First-principles data

- Mg₄PdAu₂ in R3̄m, #166, (0001) slab, 7.3 Å thick layer: PET-OMAD-S (machine-learned potential) surface energy per unit area 0.8 J/m²
- NaSbSeS in P2/m, #10: optB88-vdW photon energy at which the absorption coefficient reaches 10 μm⁻¹ 1.940 eV, reflectivity at 589 nm 44.19 %, refractive index at a wavelength of 589 nm 4.828, extinction coefficient at 589 nm 0.796, refractive index at a wavelength of 193 nm 0.819, extinction coefficient at 193 nm 1.210
- ordered Sr₀.₅Ca₀.₅Bi₃ in P4/mmm, #123, In_Bi (next to 8 Bi and 4 Sr), 1 out of 24: DFT (r2SCAN) (remark: doubtful) electronic DOS in a window of about ±0.4 eV centered on the Fermi energy 0.494 states/eV per atom
- Pd6AgBi in P4/mmm, neutral Bi interstitial, 32-atom cell: DFT (PBEsol) electronic DOS in a window of about ±0.4 eV centered on the Fermi energy 0.577 states/eV per atom
- ScZr₃Rh₁₂ in P4/mmm, #123, neutral Zr_Rh (site 4 of 5), 32-atom supercell, referenced to the pure elements: vdW-DF3-opt1 (remark: doubtful: it includes the strain energy of another functional's geometry) E_f -0.4 eV
- Ag₄Cu in Pmmm, #47, (1 1 0) slab, 4.5 Å thick layer: DFT (r2SCAN) calculated band gap 0.0 eV
- La3Co2Sn7 in P2/m, Pt substituting for Co, 1 in 4: DFT (PBEsol) electronic DOS in a window of about ±0.4 eV centered on the Fermi energy 0.592 states/eV per atom
- Ir₄Rh₂Co₂Al₇Ga in C2/m, #12, closely spaced dopants: PET-OMAD-S (machine-learned potential) pair binding energy (negative = bound) 0.000 eV
- FeNi₂, slab model of the (001) surface, around 9 angstroms thick, outermost iron swapped out for manganese: DFT (PBEsol) electronic DOS in a window of about ±0.2 eV centered on the Fermi energy 0.927 states/eV per atom, spin polarisation of the electronic states near the Fermi level -46.34 %, maximum site-projected spin moment 3.714 Bohr magnetons
- WMo₂Se₃Te₃, 2D sheet: vdW-DF-C09 calculated widest DOS gap near the Fermi level E_F 1.347 eV, calculated energy gap between occupied and unoccupied states 1.347 eV
- hP16-tungsten triboride, neutral V_W (site 2 of 2), in the boron-rich limit, using a cell of 48 atoms: AM05 (remark: doubtful: it includes the strain energy of another functional's geometry) E_f 4.2 eV
- sapphire (aluminium oxide), P_Al, 1 out of 16: vdW-DF2 calculated widest DOS gap near the Fermi level E_F 3.789 eV, calculated energy gap between occupied and unoccupied states 3.789 eV; vs measured: undoped Al2O3 (R-3c): band gap = 8.8 eV